Calculated properties

Formula & Space group & measured & Theory & Result \\
\hline
cubic Laves phase ytterbium dialuminide & - & a = 7.884 Å (powder XRD) & revPBE & lattice constant a 7.942 Å \\
Heusler Co$_2$SnTi & #225 & a = 6.077 Å (Heusler) & r2SCAN meta-GGA & lattice constant a 6.056 Å \\
CsCl-type HfRu & - & a = 3.233 Å (diffraction) & revPBE+D3 & lattice constant a 3.209 Å \\
boron subphosphide & #166 & a = 5.989, c = 11.859 Å (powder X-ray diffraction) & rev-vdW-DF2 & lattice constant a 5.987 Å; lattice constant c 11.822 Å \\
DyNiSb & F-43m & a = 6.298 Å (MgAgAs type (half-Heusler)) & r²SCAN+D3 & lattice constant a 6.273 Å \\
tetragonal barium titanate & #99 & a = 3.99, c = 4.03 Å (tetragonal perovskite, 298 K, diffraction) & revPBE & lattice constant a 3.992 Å; lattice constant c 4.346 Å \\
spinel cadmium chromium sulfide & - & a = 10.21 Å (spinel) & rev-vdW-DF2 & lattice constant a 10.246 Å \\
ClInS$_4$Sb$_2$ & #12 & a = 19.877, b = 3.852, c = 11.484 Å (293 K, X-ray diffraction, on the paper's own axes) & HSE06 hybrid DFT & lattice constant a 20.453 Å; lattice constant c 11.926 Å; cell angle β 119.90 degrees \\